Task: estimate the BEEF-vdW result for Zn2ScPd3 (P4/mmm, tetragonal).
Answer: volume 16.0 Å³ per atom

Task: estimate the HSE06 result for MgPtPd2 (P4/mmm, tetragonal).
Answer: volume 15.2 Å³ per atom

Task: estimate the TM result for AlSiSbN4 (R3, rhombohedral).
Answer: volume 16.8 Å³ per atom

Q: What does HSE06 give for W4ReMo3Sn4 (Amm2, orthorhombic)?
A: The volume is 18.3 Å³ per atom.

Q: What does MACE-MPA-0 (machine-learned potential) give for YLuSi2O7 (C2)?
A: The volume is 13.1 Å³ per atom.

Task: estimate the PBEsol+U result for cubic TiS2 (Fd-3m, cubic) (-2.4% uniaxial strain along [001]).
Answer: volume 19.0 Å³ per atom
In the lab, unstrained TiS2 (C2/m) shows a volume of 39.12 Å³/atom (diffraction).

Q: What does PBEsol give for Rb2AgRuF6 (Fm-3m, cubic)?
A: The volume is 16.4 Å³ per atom.

Task: estimate the HSE06 result for La3Au3Bi4 (I-43d, cubic) (at 0.5 GPa).
Answer: volume 27.6 Å³ per atom

Q: What does PET-OMat-S (machine-learned potential) give for Mo2VTe4 (P-1)?
A: The volume is 22.6 Å³ per atom.

Task: estimate the rev-vdW-DF2 result for WTiS2Se2 (P-6m2, hexagonal) (+1.2% biaxial strain in the (0001) plane).
Answer: volume 20.1 Å³ per atom

Task: estimate the rigid-ion Morse (force field) result for Ba2SnTiO6 (Fm-3m, cubic) (-1.5% uniaxial strain along [110]).
Answer: volume 13.3 Å³ per atom

Task: estimate the PBEsol result for Pb3Zn2Se2Te3 (Immm, orthorhombic).
Answer: volume 27.5 Å³ per atom